formula, space group, system, functional, remark, result, experiment
Cd1 Ge1 Te4 Tl2, "I4̄2m, tetragonal", under uniaxial strain of -1% in the [001] direction, DFT (PBEsol), -, lowest optical phonon at the zone centre (negative if imaginary) -45.35 cm⁻¹, -
Pt1 Se4 Zr1, "C2/m, monoclinic", -, DFT-LDA, doubtful, density of states within about 0.2 eV of the Fermi level 0.229 states/eV per atom, -
S5 Se1 W3, "Cm, monoclinic", (001) plane strained biaxially by +1%, PBE+D3(BJ), -, "energy relative to the unstrained cell 3.119 meV/atom; mean in-plane stress, positive in tension 2.762 GPa", -
S1 Si1 Sr3, "P3m1, trigonal", under 2 GPa, WC, -, calculated smallest direct gap 0.534 eV, -
Al2 As2 Ga3 P3, "R3m, rhombohedral", -, GFN1-xTB (tight binding), -, volume 22.4 Å³/atom, -
Ce1 Ga2 Sb1 Ti2, "P4mm, tetragonal", -, MACE-MPA-0 (machine-learned potential), -, lowest optical phonon at the zone centre (negative if imaginary) 53.42 cm⁻¹, -
Zn2SeTe, P3m1, -, Stillinger-Weber (force field), -, volume 25.6 Å³/atom, -
Mo1 S3 Se1 W1, "P3m1, trigonal", -, GFN1-xTB (tight binding), -, mean electron effective mass 1.03 m_e, -
Cd3 Li1, "Pm3̄m, cubic", -, DFT (r2SCAN), -, bulk modulus 46 GPa, -
I3 In1 Tl2, "Cmmm, orthorhombic", under 4.5 GPa, WC, -, calculated band gap 0.00 eV, -
In2 O4 Zn1, -, 2D sheet, DFT (PBE), doubtful, work function 6.32 eV, -
N1 Ta1, "P6₃mc, hexagonal", under 8 GPa, CHGNet 0.3.0 (machine-learned potential), doubtful: it relaxed to a cell whose proportions differ from the given one's by over 8%, lowest optical phonon at the zone centre (negative if imaginary) 57.93 cm⁻¹, -
Cs2LiInCl4, P4mm, -, PET-OMat-S (machine-learned potential), -, formation energy -1.78 eV/atom, -
Co3 Ni3 S4 Sn4, "Cm, monoclinic", (001) plane strained biaxially by +1.6%, PET-OMat-S (machine-learned potential), -, volume 16.4 Å³/atom, -
GeVCSn, P3m1, -, LAK, -, net magnetic moment 0.65 μB/atom, -
Co1 Ir1 Ru1, "P3m1, trigonal", (0001) plane strained biaxially by -2.25%, vdW-DF-C09, -, net magnetic moment 0.00 μB/atom, -
Al1 In1 O6 Sc2, "P6̄m2, hexagonal", -, hybrid DFT (HSE06), -, calculated smallest direct gap 4.316 eV, -
Cl2 Cu1, "P3̄m1, trigonal", -, r2SCAN+D3(BJ), -, density of states within about 0.2 eV of the Fermi level 1.194 states/eV per atom; mean Fermi velocity 1.235 10⁵ m/s; spin polarisation near the Fermi level -100 %; largest spin moment on one atom 0.561 μB; energy relative to the P4/mmm structure -233.0 meV/atom, "Cl2 Cu1 (C2/m): ordered moment = 0.5 μB (for Cu, at 2 K, by neutron diffraction, on a powder)"
Hf1 Si4 Zr3, "Pmmm, orthorhombic", -, DFT (PBE), -, density of states within about 0.2 eV of the Fermi level 0.458 states/eV per atom, -
NbTaTi6Si8, Pmm2, -, DFT (r2SCAN), -, volume 14.8 Å³/atom, -
Mo1 O3, -, "2D sheet, -0.8% in-plane biaxial strain", hybrid DFT (HSE06), -, electron affinity 6.54 eV, -
Cd1 Mg2 O3, "C2/m, monoclinic", (100) plane strained biaxially by -0.75%, DFT-LDA, -, mean electron effective mass 0.27 m_e, -
Ba2 Ca1 Hf3 O9, "Amm2, orthorhombic", "under uniaxial strain of +2.4% in the [100] direction, other dimensions fixed", DFT (PBE), doubtful, hole mass (harmonic mean over directions) 1.361 m_e; energy relative to the unstrained cell 7.181 meV/atom, -
Cr1 Mn1 Nb2 P2, "Pmn2₁, orthorhombic", [100]–[010] shear strain: +1.5%, DFT (PBEsol), -, calculated band gap 0.00 eV, -